Na3VOS3 (Pnma): calculated and measured properties

Volume
- experiment: 21.05 Å³/atom (diffraction)
- calculated, DFT (r2SCAN): 21.02 Å³/atom
- calculated, r2SCAN+rVV10: 20.6 Å³/atom